Calculated properties

formula, space group, case, method, remark, result, measured
MgZrAg, P4/nmm, "(100) surface, 11.5 Å film", rMS-RPBEl, -, DOS near EF (about ±0.2 eV) 0.621 states/eV per atom, -
K2H6CoP2O8, C2/m, -, BLYP, -, largest on-site spin moment 2.585 μ_B, -
Al5Cu5Ag2, P3m1, "gallium-on-aluminum substitution (site 4 of 5), 20% Ga", r²SCAN, -, DOS near EF (about ±0.4 eV) 0.286 states/eV per atom, -
Mo5Nb2Ti, I4/mmm, -, HSE, -, DOS near EF (about ±0.4 eV) 0.654 states/eV per atom, -
SnGeTe3, P-31m, "neutral tellurium-on-tin antisite, 30-atom cell", HSE12, -, DOS near EF (about ±0.4 eV) 0.208 states/eV per atom, -
AlZn7S5Te3, P1, close pair, HSE, doubtful: it includes the strain energy of another functional's geometry, defect–defect interaction energy (negative if attractive) -1.077 eV, -
spinel Mg2GeO4, -, "lead-on-germanium substitution, 1 in 8", GGA-PBEsol, -, substitution energy 3.17 eV, -
ZnAgHf, I4mm, "neutral zinc vacancy, 27-atom cell, from the pure elements", vdW-DF-C09, doubtful: it includes the strain energy of another functional's geometry, formation energy 1.95 eV, -
SnCd4S5, I4/mmm, -, GGA-PBEsol, -, lowest optical-branch frequency at the BZ center (negative for an imaginary mode) 40.28 cm⁻¹, -
Ag2Cu5, R-3m, "(0001) surface, 14.8 Å film", GGA-PBEsol, -, DOS near EF (about ±0.2 eV) 0.309 states/eV per atom, -
La3CSb, P6_3/mmc, "(10-10) surface plane, 18.1 Å film", PET-MAD-S 1.6 (machine-learned potential), -, surface energy 0.50 J/m², -
TiZr2HfN4, P-6m2, "(11-20) surface plane, 7.7 Å film", optB88-vdW, -, DOS near EF (about ±0.2 eV) 0.494 states/eV per atom, -
Mg2TaPt3, P4/mmm, -, GGA-PBEsol, -, calculated electronic band gap 0.00 eV, -
AlW5Ta6, Immm, -, SG4, doubtful: it includes the strain energy of another functional's geometry, formation energy per atom -0.10 eV per atom, -
NbCaB4, -, "slab model of the (11-20) surface, about 8 Å thick", HSE, -, workfunction 3.58 eV, -
Bi2GeO5, Cmc21, -, r²SCAN, -, V/N 14.7 Å³ per atom, volume 14.46 Å³/atom (diffraction)
ZnSn2O3, Pmn2_1, "neutral oxygen vacancy (next to 1 Sn and 2 Zn), 24-atom cell", r2SCAN+rVV10, -, average outward movement of the atoms coordinating the defect site -0.239 angstrom; maximum change in position of a host atom 0.308 angstrom, -
AlIn5N2As4, P3m1, -, GGA-PBEsol, -, DOS near EF (about ±0.4 eV) 0.102 states/eV per atom, -
VTaCuO6, P1, -, GGA-PBEsol, not the ground state; doubtful, magnetic moment 0.11 Bohr magnetons per atom, -
SiO2, P1, "carbon-on-oxygen substitution (site 3 of 8), 1 in 32", GGA-PBEsol, -, substitution energy 8.23 eV, -
Zn4O3S, I-42m, "selenium-on-sulfur substitution, 1 in 4", MS-B86bl, -, calculated largest gap near EF 0.921 eV; calculated energy gap between occupied and unoccupied states 0.921 eV, -
Au2Ba8P, C2/m, "(110) surface plane, 15.9 Å film", r²SCAN, -, mean NN distance 3.153 angstrom; geometric slab thickness excluding atomic radii 14.62 angstrom; shortest nearest-neighbor distance 3.078 angstrom, -
GaMnGe, P4/nmm, "rhenium-on-manganese substitution, 1 in 8", MACE-MPA-0 (machine-learned potential), -, substitution energy 0.54 eV, -
Hg11CdS12, Pm, -, GGA-PBEsol, -, formation energy per atom -0.21 eV per atom, -
PdPtCo2Si2, P4mm, "neutral palladium-on-silicon antisite (next to 4 Co, 4 Pd and 1 Pt), 24-atom cell", GGA-PBEsol, -, average outward movement of the atoms coordinating the defect site 0.098 angstrom; maximum change in position of a host atom 0.335 angstrom, -
MgCd6Se6Te, R3m, "neutral Mg-on-Cd antisite (site 5 of 6), 42-atom cell, from the pure elements", GGA-PBEsol, -, formation energy -1.26 eV, -
Al2Ni3Co, P4mm, "neutral nickel vacancy (site 2 of 3), 24-atom cell, from the pure elements", GGA-PBEsol, -, formation energy 1.11 eV, -
Al3Fe4Si, P4/mmm, "(110) surface plane, 4.0 Å film", PBEsol+SOC, -, magnetic moment 0.86 Bohr magnetons per atom, -
NiPtMoMn, Pmmm, -, GGA-PBEsol, doubtful, V/N 12.9 Å³ per atom, -
KCuS, P63/mmc, "neutral S vacancy, 24-atom cell, from the pure elements", LDA, doubtful: it includes the strain energy of another functional's geometry, formation energy 3.90 eV, -
Pb4SSe3, C2/m, -, PET-OMAD-S (machine-learned potential), -, V/N 27.7 Å³ per atom, -
Al5Mn2V, I4/mmm, "(100) surface plane, 5.7 Å film", GGA-PBEsol, -, magnetic moment 0.74 Bohr magnetons per atom, -